Simulation summary

r2SCAN meta-GGA gives CsKPa2Si4O14 (Amm2, #38) a total magnetic moment per atom of 0.00 μB per atom.
HSE06 hybrid DFT gives SrBe3O4 (P-62c, #190) a computed smallest valence-to-conduction band separation at the same k-point of 5.74 eV, a crystallographic density D_x of 3.67 g/cm³ and a signed distance to the hull of all other phases (positive above) of -12 meV/atom.
r²SCAN+rVV10 gives La2PCl2 (P-3m1) a formation enthalpy of -2.34 eV/atom.
DFT (PBEsol) gives UO2Cl (Cmcm) a crystallographic density D_x of 6.37 g/cm³.
r2SCAN meta-GGA gives HfZrO2 (P-6, #174) a crystallographic density D_x of 9.92 g/cm³, a signed distance to the hull of all other phases (positive above) of 48 meV/atom and a cohesive energy per atom of 7.27 eV/atom.
In the lab, Mg3Si2O5(OH)4 (P31m) shows a volume of 9.95 Å³/atom (293 K, diffraction). r²SCAN+D3 gives Mg3Si2O5(OH)4 (P31m) an atomic volume of 9.7 Å^3/atom.
r²SCAN+rVV10 gives Tb3TiBi5 (Pbcm, #57) an atomic volume of 28.9 Å^3/atom.
r²SCAN+rVV10 gives InSe (I-42d) a total magnetic moment per atom of 0.00 μB per atom.
Measurements on CaFeNiAs2 (alloy, I4/mmm) find a saturation moment per atom of 0.04 μB (1.8 K, SQUID magnetization isotherm). r2SCAN meta-GGA gives CaFeNiAs2 (I-4m2) a total magnetic moment per atom of 0.00 μB per atom.
r2SCAN meta-GGA gives Sc4Sn3S12 (P2/m, #10) a formation enthalpy of -1.34 eV/atom.
r2SCAN meta-GGA predicts that ScOsGe (P-62m) has a formation enthalpy of -0.69 eV/atom.
DFT (PBE) gives La2NiCuZn4 (Amm2, #38) a compression modulus of 69 GPa.
r²SCAN+rVV10 gives C8P2O5 (R32, #155) a formation enthalpy of -0.91 eV/atom.
rev-vdW-DF2 predicts that Ca2PoCl2 (R-3m) has a formation enthalpy of -2.09 eV/atom.
r2SCAN meta-GGA predicts that HfAuAl (P4122) (no spin) has a crystallographic density D_x of 12.71 g/cm³, a cohesive energy per atom of 5.00 eV/atom and an electronic density of states at the Fermi level N(E_F) of 1.01 per eV per atom.
r²SCAN+rVV10 gives SrMg2Br6 (P-31m, #162) a total magnetic moment per atom of 0.00 μB per atom.
r²SCANh gives CuRhO(PO4) (C2/c, #15) an atomic volume of 10.8 Å^3/atom.
r2SCAN meta-GGA predicts that Rb2FeI4 (P21, #4) has a formation enthalpy of -1.15 eV/atom.
r2SCAN meta-GGA predicts that NaVWO6 (P21/m, #11) has a crystallographic density D_x of 5.01 g/cm³ and a cohesive energy per atom of 5.83 eV/atom.
r²SCAN+rVV10 predicts that Cs2Ba2V3F12 (P-3, #147) has a total magnetic moment per atom of 0.00 μB per atom.
r2SCAN meta-GGA gives Cs3Au2Cl (P-3m1, #164) a computed smallest valence-to-conduction band separation at the same k-point of 3.06 eV.
r²SCAN+D3 predicts that Mg(OH)2·H2O (P1, #1) has a computed smallest valence-to-conduction band separation at the same k-point of 5.07 eV.
r2SCAN meta-GGA predicts that BaCd(CO3)F2 (P63/mmc, #194) has a crystallographic density D_x of 5.43 g/cm³ and a cohesive energy per atom of 5.11 eV/atom.
When La2O2(SO4) (C2/c) is measured, the density is 5.56 g/cm³ (directly measured, not X-ray density). r2SCAN meta-GGA gives La2O2(SO4) (C2/c) a crystallographic density D_x of 5.44 g/cm³, a signed distance to the hull of all other phases (positive above) of -121 meV/atom and a cohesive energy per atom of 6.05 eV/atom.
r2SCAN meta-GGA predicts that perovskite CaCoH3 has an atomic volume of 8.8 Å^3/atom.
rev-vdW-DF2 gives Ta2Se (P4/nmm) a total magnetic moment per atom of 0.00 μB per atom.
HSE06 hybrid DFT predicts that Hg3Re2O8S2 (C2/c, #15) has an atomic volume of 20.6 Å^3/atom.
HSE06 hybrid DFT gives Cu2SnBr3Cl3 (R3, #146) a total magnetic moment per atom of 0.00 μB per atom.
When Gd3NiSi2 (Pnma) is measured, the density is 7.27 g/cm³ (X-ray density, X-ray diffraction). r2SCAN meta-GGA predicts that Gd3NiSi2 (Pnma, #62) has a crystallographic density D_x of 7.25 g/cm³, a signed distance to the hull of all other phases (positive above) of -29 meV/atom, a cohesive energy per atom of 5.10 eV/atom and an electronic density of states at the Fermi level N(E_F) of 0.45 per eV per atom.
HSE06 with spin-orbit coupling predicts that PbCdS2 (R-3m, #166) has a computed band gap of 1.39 eV.
r2SCAN meta-GGA gives BeWO4 (P21/c) a crystallographic density D_x of 4.44 g/cm³, a signed distance to the hull of all other phases (positive above) of 48 meV/atom and a cohesive energy per atom of 6.34 eV/atom.
In the lab, Mg2SiO4 (Pnma) shows a band gap of 7.8 eV (forsterite). GW (G0W0 from r²SCAN) predicts that forsterite (Mg2SiO4) (Pnma, #62) has a computed band gap of 8.39 eV.